Calculated properties

PBEsol on HSE06 bands + spin-orbit coupling predicts that cubic ordered Mg0.25Zn0.75O (P-43m) ([001] axis strained uniaxially by -3%) has an electron mobility at 300 K (mean over directions) of 233.1 cm²/(V s), an electron mobility at 300 K (along the stress) of 230.8 cm²/(V s) and an electron mobility at 300 K (across the stress, on average) of 234.3 cm²/(V s).
PBEsol on HSE06 bands + spin-orbit coupling predicts that cubic ordered In0.25Al0.75Sb (P-43m) has an electron mobility at 300 K (mean over directions) of 1488 cm²/(V s) and a hole mobility at 300 K (mean over directions) of 405.1 cm²/(V s).
PBEsol on HSE06 bands + spin-orbit coupling gives NaYSeTe (R3m) (remark: doubtful) an electron mobility at 300 K (mean over directions) of 39.84 cm²/(V s), an electron mobility at 300 K (in the basal plane) of 43.75 cm²/(V s), an electron mobility at 300 K (along c) of 32.02 cm²/(V s), a hole mobility at 300 K (mean over directions) of 44.60 cm²/(V s), a hole mobility at 300 K (in the basal plane) of 61.77 cm²/(V s) and a hole mobility at 300 K (along c) of 10.25 cm²/(V s).
PBEsol on HSE06 bands + spin-orbit coupling predicts that LiYTe2 (P3m1) has an electron mobility at 300 K (mean over directions) of 22.11 cm²/(V s), an electron mobility at 300 K (in the basal plane) of 29.43 cm²/(V s), an electron mobility at 300 K (along c) of 7.473 cm²/(V s), a hole mobility at 300 K (mean over directions) of 77.19 cm²/(V s), a hole mobility at 300 K (in the basal plane) of 100.7 cm²/(V s) and a hole mobility at 300 K (along c) of 30.11 cm²/(V s).
Experimentally, Al0.5Ga0.5Sb (alloy, F-43m) has an electron mobility of 119 cm²/(V s) (film, 4.1e+17 carriers per cm³, 300 K, Hall mobility, n-type, Te-doped, in the dark). PBEsol on HSE06 bands + spin-orbit coupling predicts that GaAlSb2 (R3m) (at 2 GPa) has an electron mobility at 300 K (mean over directions) of 7797 cm²/(V s), an electron mobility at 300 K (in the basal plane) of 9022 cm²/(V s) and an electron mobility at 300 K (along c) of 5347 cm²/(V s).
PBEsol on HSE06 bands + spin-orbit coupling gives monoclinic Al2GaAsP2 (Cm) an electron mobility at 300 K (mean over directions) of 403.5 cm²/(V s) and a hole mobility at 300 K (mean over directions) of 217.6 cm²/(V s).
PBEsol on HSE06 bands + spin-orbit coupling predicts that ScInN2 (Pmma) has an electron mobility at 300 K (mean over directions) of 398.9 cm²/(V s) and a hole mobility at 300 K (mean over directions) of 52.42 cm²/(V s).
Experimentally, unstrained CdSe (P63mc) has an electron mobility of 650 cm²/(V s) (295 K) and a hole mobility of 50 cm²/(V s) (300 K). PBEsol on HSE06 bands + spin-orbit coupling gives wurtzite cadmium selenide ([11-20] axis strained uniaxially by -0.75%) an electron mobility at 300 K (mean over directions) of 737.0 cm²/(V s), an electron mobility at 300 K (along the stress) of 729.0 cm²/(V s), an electron mobility at 300 K (across the stress, on average) of 741.0 cm²/(V s), a hole mobility at 300 K (mean over directions) of 42.03 cm²/(V s), a hole mobility at 300 K (along the stress) of 56.08 cm²/(V s) and a hole mobility at 300 K (across the stress, on average) of 35.00 cm²/(V s).
PBEsol on HSE06 bands + spin-orbit coupling gives rhombohedral AlInMgO4 (R3m) an electron mobility at 300 K (mean over directions) of 215.4 cm²/(V s), an electron mobility at 300 K (in the basal plane) of 242.7 cm²/(V s), an electron mobility at 300 K (along c) of 160.9 cm²/(V s), an electron mobility at 300 K (along the stress) of 160.9 cm²/(V s) and an electron mobility at 300 K (across the stress, on average) of 242.7 cm²/(V s).
PBEsol on HSE06 bands + spin-orbit coupling gives tetragonal ordered Ga0.75Al0.25P (P-4m2) (remark: doubtful) an electron mobility at 300 K (mean over directions) of 248.7 cm²/(V s), an electron mobility at 300 K (in the basal plane) of 254.2 cm²/(V s), an electron mobility at 300 K (in the strained plane, on average) of 254.2 cm²/(V s), a hole mobility at 300 K (mean over directions) of 188.2 cm²/(V s), a hole mobility at 300 K (in the basal plane) of 189.0 cm²/(V s) and a hole mobility at 300 K (along c) of 186.7 cm²/(V s).
PBEsol on HSE06 bands + spin-orbit coupling gives trigonal MoWS3Se (P3m1) (under 2 GPa pressure) an electron mobility at 300 K (mean over directions) of 245.4 cm²/(V s), an electron mobility at 300 K (in the basal plane) of 368.0 cm²/(V s), an electron mobility at 300 K (along c) of 0.280 cm²/(V s), a hole mobility at 300 K (mean over directions) of 461.4 cm²/(V s), a hole mobility at 300 K (in the basal plane) of 575.8 cm²/(V s) and a hole mobility at 300 K (along c) of 232.5 cm²/(V s).
PBEsol on HSE06 bands + spin-orbit coupling predicts that tetragonal ordered CaS0.5Se0.5 (P4/mmm) (biaxial ε_∥ = +0.75%, (001) plane) has an electron mobility at 300 K (mean over directions) of 62.92 cm²/(V s), an electron mobility at 300 K (in the strained plane, on average) of 65.24 cm²/(V s) and an electron mobility at 300 K (normal to the strained plane) of 58.27 cm²/(V s).